DFT-PBE run on rhombohedral MgGeN₂ (magnesium germanium nitride) (R3m) (remark: without LO-TO splitting) finished: maximum zone-center phonon frequency (no LO-TO splitting) = 797 1/cm
DFT-PBE run on rock salt potassium fluoride, at p = 10 GPa (remark: without LO-TO splitting) finished: maximum zone-center phonon frequency (no LO-TO splitting) = 267 1/cm; vs lab value: KF (Fm-3m) at ambient pressure: highest zone-centre phonon 185.8 cm⁻¹
PBE+D3(BJ) run on 2H-SnS2 (P-3m1) (remark: without LO-TO splitting) finished: maximum zone-center phonon frequency (no LO-TO splitting) = 333 1/cm; vs lab value: highest zone-centre phonon 339 cm⁻¹ (single crystal, room-temperature far-infrared reflectivity)
MACE-MPA-0 (machine-learned potential) run on CuIn2 (I4/mcm), on the lattice of AgIn2 (remark: without LO-TO splitting) finished: maximum zone-center phonon frequency (no LO-TO splitting) = 92 1/cm
DFT-r2SCAN run on tetragonal MoTi₂N₃ (I4/mmm) (remark: without LO-TO splitting) finished: maximum zone-center phonon frequency (no LO-TO splitting) = 603 1/cm
DFT-PBEsol run on hexagonal LaAlO₃ (lanthanum aluminate) (P6̄m2) (remark: without LO-TO splitting) finished: maximum zone-center phonon frequency (no LO-TO splitting) = 704 1/cm
DFT-PBEsol run on tetragonal Ga₂AlBN₄ (P4̄2m) (remark: without LO-TO splitting) finished: maximum zone-center phonon frequency (no LO-TO splitting) = 752 1/cm
DFT-PBEsol run on hexagonal zinc telluride (P6₃mc), +0.8% uniaxial deformation along [0001] (remark: without LO-TO splitting) finished: maximum zone-center phonon frequency (no LO-TO splitting) = 184 1/cm; vs lab value: unstrained ZnTe (zinc blende, F-43m): highest zone-centre phonon 177 cm⁻¹ (single crystal, 300 K, off-resonance Raman)
PBE+D3(BJ) run on 1T-SnSSe, +2% equibiaxial strain in (0001) (remark: without LO-TO splitting) finished: maximum zone-center phonon frequency (no LO-TO splitting) = 292 1/cm
PET-OMat-S (machine-learned potential) run on hexagonal Ru₃Rh (P6̄m2) (remark: without LO-TO splitting) finished: maximum zone-center phonon frequency (no LO-TO splitting) = 263 1/cm
DFT-PBEsol run on B1 hafnium nitride, +2% equibiaxial strain in (001) (remark: without LO-TO splitting) finished: maximum zone-center phonon frequency (no LO-TO splitting) = 521 1/cm
DFT-PBEsol run on cubic ScAg₂Al (Fm3̄m) (remark: without LO-TO splitting) finished: maximum zone-center phonon frequency (no LO-TO splitting) = 239 1/cm
SevenNet-0 (machine-learned potential) run on CdI2-type palladium ditelluride, -0.8% equibiaxial strain in (0001) (remark: without LO-TO splitting) finished: maximum zone-center phonon frequency (no LO-TO splitting) = 125 1/cm
DFT-r2SCAN run on beta-brass (CuZn) (Pm3̄m), -1% equibiaxial strain in (111) (remark: without LO-TO splitting) finished: maximum zone-center phonon frequency (no LO-TO splitting) = 220 1/cm
PET-OMAD-S (machine-learned potential) run on hexagonal lanthanum oxide (P3̄m1), at p = 6 GPa (remark: doubtful: it relaxed to a cell whose proportions differ from the given one's by over 8%; without LO-TO splitting) finished: maximum zone-center phonon frequency (no LO-TO splitting) = 431 1/cm; vs lab value: La2O3 (P-3m1) at ambient pressure: highest zone-centre phonon 408 cm⁻¹ (single crystal, Raman spectroscopy)
DFT-PBE run on cubic C (carbon) (Fd3̄m) (remark: without LO-TO splitting) finished: maximum zone-center phonon frequency (no LO-TO splitting) = 1294 1/cm; vs lab value: highest zone-centre phonon 1332 cm⁻¹ (diamond, single crystal, Raman)
SevenNet-0 (machine-learned potential) run on tetragonal TlMgBi (P4/nmm) (remark: doubtful: it relaxed to a cell whose proportions differ from the given one's by over 8%; without LO-TO splitting) finished: maximum zone-center phonon frequency (no LO-TO splitting) = 175 1/cm
PET-MAD-S 1.6 (machine-learned potential) run on trigonal TiNb₂C₃ (P3̄m1) (remark: without LO-TO splitting) finished: maximum zone-center phonon frequency (no LO-TO splitting) = 584 1/cm
DFT-PBEsol run on wurtzite cadmium selenide (remark: without LO-TO splitting) finished: maximum zone-center phonon frequency (no LO-TO splitting) = 185 1/cm
DFT-PBEsol run on B1 lead telluride (remark: without LO-TO splitting) finished: maximum zone-center phonon frequency (no LO-TO splitting) = 45 1/cm; vs lab value: highest zone-centre phonon 31.46 cm⁻¹ (rocksalt, 296 K, inelastic neutron scattering)
DFT-r2SCAN run on B2 PdCu, -2% uniaxial deformation along [110] (remark: without LO-TO splitting) finished: maximum zone-center phonon frequency (no LO-TO splitting) = 222 1/cm
DFT-PBEsol run on KAlSi (F-43m) (remark: without LO-TO splitting) finished: maximum zone-center phonon frequency (no LO-TO splitting) = 303 1/cm
PET-OMAD-S (machine-learned potential) run on orthorhombic TiAl₂ (Cmcm) (remark: without LO-TO splitting) finished: maximum zone-center phonon frequency (no LO-TO splitting) = 340 1/cm
PET-MAD-S 1.6 (machine-learned potential) run on GaSb (gallium antimonide), -2% equibiaxial strain in (001) (remark: without LO-TO splitting) finished: maximum zone-center phonon frequency (no LO-TO splitting) = 229 1/cm; vs lab value: GaSb (F-43m): highest zone-centre phonon 226 cm⁻¹ (by Raman scattering, on a bulk sample)
MACE-MPA-0 (machine-learned potential) run on tetragonal AlCo₂Ag (P4/mmm) (remark: without LO-TO splitting) finished: maximum zone-center phonon frequency (no LO-TO splitting) = 275 1/cm
PET-OMAD-S (machine-learned potential) run on wurtzite indium phosphide (remark: without LO-TO splitting) finished: maximum zone-center phonon frequency (no LO-TO splitting) = 321 1/cm; vs lab value: InP (zinc blende (B3), F-43m): highest zone-centre phonon 306.9 cm⁻¹ (confocal micro-Raman)
PET-OMAD-S (machine-learned potential) run on delafossite copper indium oxide (remark: without LO-TO splitting) finished: maximum zone-center phonon frequency (no LO-TO splitting) = 651 1/cm; vs lab value: highest zone-centre phonon 678 cm⁻¹ (3-layer polytype, powder, Raman)
DFT-PBE run on rock salt scandium arsenide (Fm3̄m) (remark: without LO-TO splitting) finished: maximum zone-center phonon frequency (no LO-TO splitting) = 233 1/cm
DFT-PBEsol run on C49 titanium disilicide (Cmcm) (remark: without LO-TO splitting) finished: maximum zone-center phonon frequency (no LO-TO splitting) = 467 1/cm
CHGNet 0.3.0 (machine-learned potential) run on nickeline (nickel arsenide) (P6₃/mmc), +1.5% uniaxial deformation along [0001] (remark: without LO-TO splitting) finished: maximum zone-center phonon frequency (no LO-TO splitting) = 217 1/cm
PET-MAD-S 1.6+D3(BJ) (machine-learned potential) run on rhombohedral ZnGeN₂ (zinc germanium nitride) (R3̄m), under biaxial strain of -3.6% in the (0001) plane, other dimensions fixed (remark: without LO-TO splitting) finished: maximum zone-center phonon frequency (no LO-TO splitting) = 744 1/cm; vs lab value: unstrained ZnGeN2 (Pna21): highest zone-centre phonon 785.9 cm⁻¹ (single crystal, polarized micro-Raman)
PET-OMAD-S (machine-learned potential) run on cubic PbGe (F4̄3m), with the lattice vectors of SnGe (remark: without LO-TO splitting) finished: maximum zone-center phonon frequency (no LO-TO splitting) = 207 1/cm